Task: estimate the LDA result for the (100) surface plane of θ-CuAl₂ (11.9 Å film).
Answer: D(E) averaged from about 0.2 eV below to about 0.2 eV above EF 0.405 states/eV per atom

Q: What does GGA-PBE give for the (010) surface of monoclinic HfO2 [P21/c] (7.7 Å film)?
A: The calculated Eg (direct) is 2.033 eV.
Experimentally, bulk HfO2 (monoclinic, P21/c) has a smallest direct gap of 5.61 eV (powder, 300 K, diffuse reflectance).

Task: estimate the r2SCAN+rVV10 result for the (010) surface plane of Pt₃Se₄Te₂ [C2/m] (7.7 Å film).
Answer: D(E) averaged from about 0.2 eV below to about 0.2 eV above EF 0.468 states/eV per atom

Task: estimate the r²SCAN result for the point defect Mg(Cd) in Cd₃Nb₂P₄ [P-43m] (1 in 12).
Answer: cell length a 5.833 Å, mean dopant–neighbour distance over the 4 closest atoms 2.496 Å and atomic volume change ΔΩ/Ω0 -0.282 %

Task: estimate the r²SCAN result for ThPd [Pnma].
Answer: D(E) averaged from about 0.4 eV below to about 0.4 eV above EF 0.828 states/eV per atom

Q: What does GGA-PBE give for the point defect Ta(Ti) (3-fold site) in Al₂W₃Ti₃C₄ [P-3m1] (1 in 12)?
A: The ΔE_sub is 0.93 eV.

Q: What does GGA-PBEsol give for SnGe2Te2Se [P1] (remark: doubtful: the gap is so narrow that the bands may be inverted)?
A: The electron band mass is 0.20 m_e.

Task: estimate the GGA-PBEsol result for the (0001) surface plane of beta-MoSi₂ (6.6 Å film).
Answer: mean nearest-neighbor separation 2.510 Å, film thickness measured between the outermost atomic centers 4.439 Å and shortest interatomic distance 2.448 Å